Computed values

optB86b-vdW gives 2H-Au (remark: without LO-TO splitting) a highest optical phonon frequency at Γ of 145 cm⁻¹.

DFT-PBEsol gives F6MnSr [No. 166] a calculated band gap E_g of 2.24 eV.

DFT-PBEsol gives BaCaGa [No. 107] a C13 of 15.06 GPa, a C33 of 27.95 GPa, a C44 of 13.89 GPa, a Drude plasma energy ħω_p averaged over directions of 3.479 eV, a ħω_p,ab of 3.811 eV and a Drude plasma frequency for light polarized along c of 2.693 eV.

DFT-PBEsol gives TiPdGe [F-43m] (-1.5% biaxial strain in the (110) plane) a calculated band gap E_g of 0.61 eV.

SevenNet-l3i5 (machine-learned potential) gives Ag2CuS4Sn [No. 82] a wavenumber of the lowest-lying optical phonon at the Brillouin zone centre (negative if imaginary) of 32.69 cm⁻¹.

MACE-MPA-0 (machine-learned potential) predicts that Al3MnRh2 [No. 123] (under biaxial strain of +1% in the (110) plane) (remark: without LO-TO splitting) has a highest optical phonon frequency at Γ of 329 cm⁻¹.

PET-OMat-S+D3(BJ) (machine-learned potential) gives GeSSe3Sn [No. 156] a C44 of 9.04 GPa and a polycrystalline Poisson's ratio ν (Hill average) of 0.301.

DFT-PBEsol predicts that Br2Cl2CsOTa [No. 5] has an orientationally averaged electronic relative permittivity ε_r,∞ of 3.920 and a static refractive index n(0) averaged over directions of 1.980.

rev-vdW-DF2 gives AgCaPdY [No. 216] an atomic volume of 22.5 Å³ per atom.

DFT-PBEsol predicts that Ag2HgSe2SiTe2 [No. 42] (remark: without LO-TO splitting) has a highest optical phonon frequency at Γ of 365 cm⁻¹.

DFT-PBEsol predicts that Sn4Cd2SeTe5 [P3m1] has a wavenumber of the lowest-lying optical phonon at the Brillouin zone centre (negative if imaginary) of 21.26 cm⁻¹.

MACE-MPA-0 (machine-learned potential) gives Ge3Si7 [R3m] (+0.75% biaxial strain in the (0001) plane) an atomic volume of 21.4 Å³ per atom.

BEEF-vdW predicts that BrI3O4Sc4 [No. 8] has a calculated minimum direct energy gap of 1.998 eV.

DFT-PBEsol gives Au2BiCs4Sb [No. 38] a v_t (polycrystal) of 0.857 km/s and a Debye temperature derived from elastic moduli of 82.96 K.

PET-OMAD-S (machine-learned potential) gives Nb2Pd [No. 129] an atomic volume of 16.6 Å³ per atom.

r2SCAN+D3(BJ) gives As2Bi4S3 [No. 164] an atomic volume of 26.3 Å³ per atom.

TM predicts that alpha-OPb [No. 129] has a calculated minimum direct energy gap of 2.299 eV. As measured, it has a smallest direct gap of 2.84 eV (300 K, optical absorption).

DFT-HSE06 predicts that C2N3V2W3 [No. 187] has an atomic volume of 9.6 Å³ per atom.

rVV10 gives CSe2TaTi [No. 156] a wavenumber of the lowest-lying optical phonon at the Brillouin zone centre (negative if imaginary) of 92.94 cm⁻¹.

SevenNet-l3i5 (machine-learned potential) gives Ba2CaRuSe6 [No. 87] a bulk elastic modulus of 42 GPa.

r2SCAN+D3(BJ)-ATM gives CaCu4P2 [No. 166] (under biaxial strain of +0.5% in the (0001) plane) an atomic volume of 14.6 Å³ per atom.

Tersoff (force field) predicts that Si5C3 [R3m] (+2% uniaxial strain along [0001], other dimensions held) has a wavenumber of the lowest-lying optical phonon at the Brillouin zone centre (negative if imaginary) of 129.3 cm⁻¹.

SevenNet-l3i5 (machine-learned potential) predicts that Cd5SSe3Te [No. 160] has a G_VRH of 13.52 GPa, a modulus of elasticity (Hill average) of 36.70 GPa, a C11 of 64.34 GPa, a C12 of 33.98 GPa, a C13 of 29.85 GPa and a C33 of 70.41 GPa.

revTPSS predicts that Cu4InMg [No. 216] (lattice fixed to that of YCu4In) has a DOS within ~0.2 eV of E_F of 0.473 states/eV per atom.